Calculations on monoclinic AlNbO4 with DFT-PBE (remark: without LO-TO splitting) yield a highest zone-center phonon frequency of 902 cm⁻¹.

Calculations on Sc3AlN [No. 221] (using the Sc3InN cell parameters) with DFT-PBEsol yield a bulk modulus of 103 GPa.

Calculations on Pt2Ge [No. 62] with PET-OMat-S (machine-learned potential) yield a volume of 16.0 Å³ per atom.

Calculations on Cd3STe2 [No. 8] (biaxially strained by +1.2% in the (001) plane) with HSE06@PBE yield a calculated smallest direct gap of 0.899 eV.

With revPBE, we obtain for ScGaAs2O8 [No. 81] a lowest optical phonon at the zone centre (negative if imaginary) of 29.47 cm⁻¹.

Calculations on chalcopyrite AgInTe2 with r²SCAN+D4 yield a formation energy of -0.35 eV per atom. As measured, AgInTe2 (I-42d) has a formation enthalpy of -115.1 kJ/mol, or -0.2982 eV/atom (powder, 298 K, solid-state EMF at 420-489 K).

With DFT-PBEsol, we obtain for H2Mg2SiO5 [No. 44] a volume of 11.6 Å³ per atom.

Calculations on Fe6GaBi [No. 187] (NSP calculation) with DFT-PBE yield a density of states within about 0.2 eV of the Fermi level of 2.512 states/eV per atom.

With MACE-MPA-0 (machine-learned potential), we obtain for Hf3Nb3Si2 [R32] an elastic constant C44 of 83.21 GPa.

With CHGNet 0.3.0 (machine-learned potential), we obtain for SrPbTi2O6 [No. 25] (biaxially strained by -0.75% in the (010) plane) a volume of 12.8 Å³ per atom.

With MACE-MPA-0 (machine-learned potential), we obtain for LiScO2 [No. 187] a formation energy of -3.02 eV per atom.

Calculations on TlHF2 [P4/mmm] with PET-MAD-S 1.6 (machine-learned potential) yield an elastic constant C44 of 7.33 GPa.

With DFT (LDA), we obtain for BeBi2TiO6 [No. 99] (remark: doubtful: it includes the strain energy of another functional's geometry) a formation energy of -2.32 eV per atom.

Calculations on Cd3MnTe4 [No. 25] (biaxially strained by +1.5% in the (001) plane) with DFT-r2SCAN yield a hole mass (harmonic mean over directions) of 0.306 m_e, a largest spin moment on one atom of 4.406 μB, an energy relative to the unstrained cell of 1.823 meV/atom and a mean in-plane stress, positive in tension of 0.563 GPa.

With DFT-PBEsol, we obtain for LaLuAl2O6 [No. 121] (biaxially strained by +1% in the (001) plane) a mean electron effective mass of 0.74 electron masses.

Calculations on a freestanding sheet of BiSbS3 (isotropic in-plane strain of +6%) with DFT-PBE yield an energy relative to the unstrained cell of 52.01 meV/atom and a mean in-plane stress, positive in tension of 4.526 N/m.

With DFT-PBEsol, we obtain for PbS [Fm-3m] (on the lattice of PbSe) a longitudinal speed of sound in a polycrystal of 3.252 km/s, a transverse speed of sound in a polycrystal of 1.968 km/s and an elastic Debye temperature of 212.4 K. As measured, unstrained PbS (Fm-3m) has a longitudinal speed of sound of 3.75 km/s (298 K). As measured, unstrained PbS (NaCl type, Fm-3m) has a transverse speed of sound of 1910 m/s. As measured, unstrained PbS (rock salt, Fm-3m) has a Debye temperature of 229 K (300 K).

Calculations on AuAsF4 [No. 65] with r²SCAN+D3(BJ) (remark: doubtful) yield a hole mass (harmonic mean over directions) of 0.892 m_e.

With PBEsol+D3(BJ), we obtain for cubic LaAlO3 [No. 221] (biaxially strained by +0.8% in the (001) plane) (remark: doubtful) a hole mass (harmonic mean over directions) of 0.879 m_e.

Calculations on BaSrTi2O6 [No. 107] (under biaxial strain of +2.4% in the (001) plane, other dimensions fixed) with DFT-PBE yield a mean electron effective mass of 0.66 electron masses.

With PET-OMat-S (machine-learned potential), we obtain for Nb5Mn5Si6 [No. 157] (remark: without LO-TO splitting) a highest zone-center phonon frequency of 414 cm⁻¹.

Calculations on AgAuPdSn [No. 6] (using the AgCuPdSn cell parameters) with vdW-DF-cx yield a calculated band gap of 0.00 eV.

With DFT-PBEsol, we obtain for TiSiO4 [P2] (-1% biaxial strain in the (001) plane) (remark: doubtful) a mean electron effective mass of 5.14 electron masses.

With Tersoff (force field), we obtain for zinc blende SiGe [No. 216] (remark: without LO-TO splitting) a highest zone-center phonon frequency of 447 cm⁻¹. As measured, Si0.5Ge0.5 (diamond-type random alloy, Fd-3m) has a highest zone-centre phonon of 490 cm⁻¹ (film, 300 K, Raman scattering).